Calculated properties

| formula | symmetry | system | observed | functional | remark | result |
|---|---|---|---|---|---|---|
| orthorhombic Nb13Au3 | Pmmm, #47 | neutral carbon interstitial defect, simulation box of 32 atoms | - | r²SCAN | doubtful | density of states within about 0.4 eV of the Fermi level 0.926 states/eV per atom |
| monoclinic SnSSe | P2/m, #10 | freestanding sheet, 1-layer | SnSSe (alloy, P-3m1): band gap = 1.59 eV (nanostructure, diffuse reflectance) | HSEsol | - | calculated band gap 1.72 eV |
| tetragonal HfNi4P2 | P4_2/mnm, #136 | (001)-oriented surface, 5.3 Å slab | - | r2SCAN+rVV10 | - | work function 4.61 eV |
| monoclinic ordered Zr0.5Ti0.5SSe | P2/m, #10 | - | - | rev-vdW-DF2 | - | volume 22.2 Å³ per atom |